Calculated properties

compound  space group  system  theory  volume [Å³/atom]  measured
GaNiAs  F-43m  -  GGA-PBE  16.1  -
VTiHf2N4  P2/m  under biaxial strain of -2.4% in the (001) plane  MACE-MPA-0 (machine-learned potential)  10.2  -
TaN  P6_3/mmc  -  GGA-PBE  10.8  volume 9.89 Å³/atom (diffraction)
NbTa3C3Si  Immm  -  PET-OMAD-S (machine-learned potential)  12.4  -